Zn2SSe (space group F-43m) | Stillinger-Weber (force field) | atomic volume 21.4 Å³/atom
Ti4ZnPbC2 (space group P-6m2) | MACE-MPA-0 (machine-learned potential) | atomic volume 14.8 Å³/atom
CdHg₂Te₃ (space group Imm2, No. 44), +1.2% equibiaxial strain in (001) | MACE-MPA-0 (machine-learned potential) | atomic volume 37.2 Å³/atom
GeMoSi₃W (space group Amm2, No. 38) | PET-OMAD-S (machine-learned potential) | atomic volume 13.7 Å³/atom
niobium arsenide (space group I4₁md, No. 109) | SevenNet-l3i5 (machine-learned potential) | atomic volume 17.9 Å³/atom; vs experiment: volume = 17.39 Å³/atom (diffraction)
Hf₂Se₆V (space group P3̄m1, No. 164) | vdW-DF (remark: doubtful) | atomic volume 26.5 Å³/atom
Co₂Hf₃Sn₄ (space group Cm, No. 8) | PBE | atomic volume 20.2 Å³/atom
sodium lanthanum titanate (space group Pmm2, No. 25), pressure: 5 GPa | MACE-MPA-0 (machine-learned potential) | atomic volume 11.7 Å³/atom
theta-Al2O3 (space group C2/m), +3% biaxial strain in the (001) plane | rigid-ion Morse (force field) | atomic volume 9.3 Å³/atom; vs experiment: unstrained Al2O3 (C2/m): volume = 9.37 Å³/atom (diffraction)
O₉Sn₂Sr₃Zr (space group Cmmm, No. 65) | rigid-ion Morse (force field) | atomic volume 13.8 Å³/atom
rocksalt magnesium telluride | LDA | atomic volume 25.6 Å³/atom; vs experiment: MgTe (P63mc): volume = 32.42 Å³/atom (diffraction)
bismuth oxyselenide (space group I4/mmm, No. 139) | PBEsol | atomic volume 18.2 Å³/atom; vs experiment: volume = 18.49 Å³/atom (diffraction)